DFT results

According to SevenNet-l3i5+D3(BJ) (machine-learned potential), La1 Na1 O6 Ti2 in I-42m has an enthalpy of formation of -3.10 eV/atom.
At the PET-OMat-S (machine-learned potential) level, Ag2 Br5 Cs2 I1 in Fmm2 shows an enthalpy of formation of -1.03 eV/atom.
At the r2SCAN level, C4 Mo1 Si3 in P3m1 shows an enthalpy of formation of -0.11 eV/atom.
According to PBE+D3(BJ), Br1 Nb1 P1 in P-6m2 has an enthalpy of formation of -0.41 eV/atom.
According to PBE, B2 Cr1 Sm2 in P4_2/mnm has an enthalpy of formation of 0.04 eV/atom.
According to PBE, As6 Ba4 Cd3 Mn2 in Cmcm has an enthalpy of formation of -0.63 eV/atom.
At the PBEsol level, Al1 O7 Sc1 Si2 in C2 (remark: doubtful) shows an enthalpy of formation of -3.09 eV/atom.
At the PBE level, Ca1 Hf2 O6 Sr1 in P4/mmm (remark: doubtful: it includes the strain energy of another functional's geometry) shows an enthalpy of formation of -3.24 eV/atom.
According to PBE+U, Fe2 Li1 Na1 O4 in Imma has an enthalpy of formation of -1.85 eV/atom.
At the r2SCAN level, Ge1 O4 Sn1 in P2_1 (remark: doubtful: it includes the strain energy of another functional's geometry) shows an enthalpy of formation of -1.58 eV/atom.
When ZnS (F-43m) is measured, the formation enthalpy is -202.9 kJ/mol (sphalerite, 298 K). At the PBE level, zinc-blende ZnS shows an enthalpy of formation of -0.82 eV/atom.
According to PBEsol, Au3CuSn4 in P-3m1 has an enthalpy of formation of -0.18 eV/atom.
At the PBE level, Mo3 Nb1 S8 in P-6m2 (remark: doubtful: it includes the strain energy of another functional's geometry) shows an enthalpy of formation of -0.92 eV/atom.
At the PBE level, Co1 Ho4 Mg1 in F-43m shows an enthalpy of formation of -0.16 eV/atom.
According to PBE, Ge2 Ru6 Si1 in P-6 has an enthalpy of formation of -0.06 eV/atom.
At the MACE-MPA-0 (machine-learned potential) level, As2 Ga1 In1 in P3m1 shows an enthalpy of formation of -0.27 eV/atom.
According to r2SCAN, N2 Nb1 P1 Ta2 in Pm has an enthalpy of formation of -0.99 eV/atom.
At the MACE-MPA-0 (machine-learned potential) level, C1 Ge1 Pb1 Te1 in R3m (remark: doubtful: it includes the strain energy of another functional's geometry) shows an enthalpy of formation of 0.61 eV/atom.
At the PBE level, Ge3 Hf3 N8 in P-6 (remark: doubtful: it includes the strain energy of another functional's geometry) shows an enthalpy of formation of -0.62 eV/atom.
Experimentally, Pt1 Te2 (P-3m1) has a formation enthalpy of -81 kJ/mol, or -0.28 eV/atom (powder, 298.15 K, calorimetry). At the r²SCAN+rVV10 level, Pt1 Te2 in P-3m1 (remark: doubtful: it includes the strain energy of another functional's geometry) shows an enthalpy of formation of -0.43 eV/atom.
At the LAK level, Ba3 Hf1 O7 Zr1 in I4mm (remark: doubtful: it includes the strain energy of another functional's geometry) shows an enthalpy of formation of -3.54 eV/atom.
At the LDA level, Ge1 Ru4 Si1 in P-6m2 (remark: doubtful: it includes the strain energy of another functional's geometry) shows an enthalpy of formation of -0.02 eV/atom.
According to LDA, Mo1 N2 W1 in P-6m2 has an enthalpy of formation of -0.96 eV/atom.
According to WC, HfTiTaN3 in P3m1 has an enthalpy of formation of -1.87 eV/atom.
According to LDA, Ag1 Cu1 Zr4 in C2/m (remark: doubtful: it includes the strain energy of another functional's geometry) has an enthalpy of formation of -0.11 eV/atom.
According to MACE-MPA-0 (machine-learned potential), TiTaNb2Co8 in R3m has an enthalpy of formation of -0.21 eV/atom.
At the PBE level, Zr4Al2CN in P-3m1 (remark: doubtful: it includes the strain energy of another functional's geometry) shows an enthalpy of formation of -0.91 eV/atom.
According to rev-vdW-DF2, Mg1 Se1 Sn1 Te1 in P-6m2 has an enthalpy of formation of -0.45 eV/atom.
According to PBEsol, Mo1 N2 Nb1 in P-3m1 (remark: doubtful: it includes the strain energy of another functional's geometry) has an enthalpy of formation of -0.92 eV/atom.
At the PBE level, Co1 Hf2 P2 in P6_3/mmc shows an enthalpy of formation of -1.14 eV/atom.
At the PET-MAD-S 1.6+D3(BJ) (machine-learned potential) level, PbZn5S3Se3 in Cm shows an enthalpy of formation of -0.81 eV/atom.
At the r2SCAN level, a 2D sheet of Ga2 S1 Se1 shows an enthalpy of formation of -0.72 eV/atom.